{"compound": "rock-salt GaN", "space_group": "Fm-3m", "method": "PET-OMat-S (machine-learned potential)", "atomic volume [Å3/atom]": 10, "experiment": "GaN (P63mc): volume 11.52 Å³/atom (diffraction)"}
{"compound": "Al4PBi2Sb", "space_group": "P3m1", "method": "PET-OMAD-S (machine-learned potential)", "atomic volume [Å3/atom]": 28}
{"compound": "HfTi4N5", "space_group": "R-3m", "method": "GFN1-xTB (tight binding)", "VRH shear modulus G [GPa]": 109.0, "aggregate Young's modulus Y (VRH) [GPa]": 281.5, "single-crystal elastic constant C11 [GPa]": 375.5, "single-crystal elastic constant C12 [GPa]": 159.2, "single-crystal elastic constant C13 [GPa]": 146.4, "single-crystal elastic constant C33 [GPa]": 362.4, "experiment": "Ti0.8Hf0.2N (alloy, Fm-3m): Young's modulus 447 GPa (film, Berkovich nanoindentation)"}
{"compound": "ZrTiN2", "space_group": "Pmmn", "system": "(001) surface, 12.4 Å thick", "method": "PBEsol", "surface energy σ [J m⁻²]": 2.9}
{"compound": "Ga6AsSb5", "space_group": "Pmm2", "system": "indium dopant on a gallium site (In_Ga) (site 1 of 4), sublattice concentration 1/12", "method": "PBEsol", "energy of substitution [eV]": 0.2}
{"compound": "KRb3SeS4", "space_group": "R3m", "method": "PBE", "electron effective mass m* [m_0]": 1.92}
{"compound": "GaP", "system": "zinc dopant on a gallium site (Zn_Ga), sublattice concentration 1/16", "method": "PBE", "a [angstrom]": 5.501, "mean distance between the dopant and its 4 nearest neighbours [angstrom]": 2.370, "relative variation of the volume per atom [%]": -0.233}
{"compound": "Al2CO", "space_group": "P-6m2", "system": "Ti substituting for Al (next to 3 C and 2 O), 1 in 16", "method": "PBE", "M_tot per cell [μ_B]": 0.924, "largest local magnetic moment (spin contribution) [μ_B]": 0.607}
{"compound": "inverse perovskite Ca3SnO", "method": "PBEsol", "atomic volume [Å3/atom]": 22, "experiment": "volume 22.59 Å³/atom (diffraction)"}
{"compound": "Ba2TiNbO6", "space_group": "Fm-3m", "method": "PBEsol", "average DOS within approximately ±0.4 eV of the Fermi level [states/eV per atom]": 0.209}
{"compound": "Al4P2AsSb", "space_group": "Cm", "method": "PBEsol", "remark": "doubtful: it includes the strain energy of another functional's geometry", "E_form [eV/atom]": -0.4}
{"compound": "double perovskite Ba2LiOsO6", "system": "(110) surface, 11.4 Å thick", "method": "PBEsol", "surface energy σ [J m⁻²]": 0.7}
{"compound": "B1 LiCl", "method": "PBE0", "calculated largest gap near EF [eV]": 8.479, "calculated energy separation between the highest filled and lowest empty states [eV]": 8.479, "experiment": "band gap 9.4 eV (rock salt, mostly low-temperature values)"}
{"compound": "ZrTiGe2Si2", "space_group": "C2", "system": "(100) surface, 4.4 Å film", "method": "PBE", "work function Φ [eV]": 4.5}
{"compound": "hexagonal La2O3", "system": "(0001) surface, 6.0 Å thick", "method": "LDA", "calculated min. direct gap [eV]": 3.932, "experiment": "La2O3 (C-form, Ia-3): optical gap 5.6 eV (film, onset of strong absorption, UV absorption edge)"}
{"compound": "FeB-type TiSi", "space_group": "Pnma", "system": "(001) surface, 5.0 Å film", "method": "PBEsol", "surface energy σ [J m⁻²]": 2.6}
{"compound": "Sn3GeS4Se4", "space_group": "P3m1", "system": "nanosheet, 2-layer", "method": "HSE06@PBE", "calculated min. direct gap [eV]": 1.022}
{"compound": "SnZnSeTe", "space_group": "R3m", "system": "(11-20) surface, 8.1 Å thick", "method": "PET-OMAD-S (machine-learned potential)", "surface energy σ [J m⁻²]": 0.2}
{"compound": "Ru5Ir", "space_group": "R32", "system": "neutral vacant iridium site (Vac_Ir), simulation box of 24 atoms", "method": "r²SCAN", "mean outward displacement of first-shell atoms from the defect site [angstrom]": -0.031, "max. displacement of host atoms [angstrom]": 0.052}
{"compound": "HfSSe", "space_group": "P3m1", "system": "nanosheet, 3-layer", "method": "SevenNet-0+D3(BJ) (machine-learned potential)", "cleaving energy [J m⁻²]": 0.5}
{"compound": "Fe2Ni4LiZnAl4", "space_group": "Pm", "method": "PBE", "mass per unit volume [g/cm3]": 6.124, "mean distance to the closest neighbouring atom [angstrom]": 2.468, "a [angstrom]": 6.357, "unit-cell parameter b [angstrom]": 2.914, "c-axis lattice parameter [angstrom]": 8.091, "lattice angle β of the conventional cell [°]": 107.7}
{"compound": "HfZrH4", "space_group": "C2/m", "system": "fluorine dopant on a hydrogen site (F_H) (6-fold site), with 25% fluorine", "method": "PBE", "mean distance between the dopant and its 6 nearest neighbours [angstrom]": 2.576, "relative variation of the volume per atom [%]": 28.45}
{"compound": "Nb5Ge3", "space_group": "I4/mcm", "system": "Bi substituting for Ge (9-fold site), 16.7% Bi", "method": "rev-vdW-DF2", "average DOS within approximately ±0.4 eV of the Fermi level [states/eV per atom]": 0.525}
{"compound": "MoSSe", "space_group": "P-3m1", "system": "sheet, 2 layers", "method": "HSE06@PBE", "ionization potential [eV]": 6.0}